Simulation summary

We ran PBE+D3 on BaPI (space group Cc) (remark: doubtful: it includes the strain energy of another functional's geometry) and found that its formation energy per atom is -0.9 eV/atom.
When ZrAl2Sn (space group Pmm2) (uniaxial strain ε = -1% along [100]) is calculated with GGA-PBE, the near-Fermi-level density of states (DOS, window half-width ≈ 0.2 eV) is 0.408 states/eV per atom, the average electron speed at the Fermi level is 4.851 10⁵ m/s, the E_strain is 0.882 meV atom⁻¹ and the axial stress under uniaxial loading (tensile positive) is -1.387 GPa.
When In6PAs5 (space group P3m1) (under biaxial strain of -2.4% in the (0001) plane) is calculated with r²SCAN, the theoretical band gap E_g is 0.2 eV.
We ran AM05 on ordered Zr0.5Ti0.5O2 (space group I-4m2) (under biaxial strain of +4.5% in the (001) plane) and found that its cell volume per atom is 13 Å³ per atom.
We ran GGA-PBEsol on W2MoO9 (space group Cmmm) ([010] axis strained by +2%, remaining dimensions unchanged) (remark: doubtful: the gap is so narrow that the bands may be inverted) and found that its orientationally averaged effective hole mass (harmonic average) is 1.859 m0.
We ran MACE-MPA-0 (machine-learned potential) on Ni2AuSn (space group P4/mmm) and found that its energy relative to the Fm-3m ordering is 20.57 meV atom⁻¹.
We ran PBE+D3(BJ) on WMoS2Se2 (space group Cm) (+0.8% uniaxial strain along [010]) (remark: without LO-TO splitting) and found that its highest optical phonon frequency at Γ is 404 1/cm.
We ran GGA-PBEsol on spinel CdGa2O4 (space group Fd-3m) (-1% biaxial strain in the (001) plane) and found that its softest optical mode frequency at q = 0 (negative if unstable) is 128.2 1/cm, its average ε_∞ is 4.572 and its directionally averaged long-wavelength refractive index is 2.138.
When a two-dimensional crystal of Mo3Se5S (biaxial strain ε_∥ = +0.75%) is calculated with GGA-PBE, the ⟨d_NN⟩ is 2.489 Å, the thickness between the outermost atoms is 3.374 Å, the shortest Mo–neighbor distance in the first coordination shell is 2.416 Å and the largest Mo–ligand distance in the first coordination shell is 2.551 Å.
When ordered Sn0.5Ge0.5O2 (space group Cmmm) (cell parameters taken from TiGeO4) is calculated with GGA-PBEsol, the ⟨d_NN⟩ is 1.878 Å and the average nearest-neighbor distance at the 6-coordinate Sn site is 1.997 Å.
We ran GGA-PBEsol on eta-AuSn4 (space group Ccce) and found that its density is 8.954 g/cm³, its ⟨d_NN⟩ is 2.861 Å, its lattice parameter a is 6.516 Å, its b-axis lattice constant is 11.81 Å, its cell length c is 6.475 Å and its average nearest-neighbor distance at the 8-coordinate Au site is 2.874 Å. When it is measured, a = 6.547, b = 11.757, c = 6.496 Å (X-ray diffraction, on the paper's own axes). When AuSn4 (Aea2) is measured, the density is 8.931 g/cm³ (297.8 K, specific gravity of alloy at this composition).
We ran r²SCAN on ordered W0.5Mo0.5Se3 (space group P4mm) and found that its cell volume per atom is 35 Å³ per atom.